First-principles data

crystal & space group & system & theory & remark & result & measured \\
\hline
BaAl$_{2}$HfO$_{6}$ & P4/mmm, tetragonal & - & DFT-PBEsol & - & m$_{h}$* (harmonic average over directions) 2.048 m_e & - \\
cubic PbTiO3 & Pm-3m & - & GW (G0W0 from PBE) & - & computed bandgap 2.8 eV & - \\
ordered Sn$_{0.5}$Si$_{0.125}$Ge$_{0.375}$ & Cm, monoclinic & under biaxial strain of +1.5% in the (001) plane & DFT-PBEsol & - & maximum first-shell Si–neighbour separation r$_{max}$ 2.630 Å; ε$_{⊥}$ (normal to the (001) plane) -1.155 % & - \\
MnP-type NiSi & Pnma & - & DFT (r2SCAN) & doubtful: it includes the strain energy of another functional's geometry & enthalpy of formation -0.5 eV per atom & formation enthalpy = -86.3 kJ/mol \\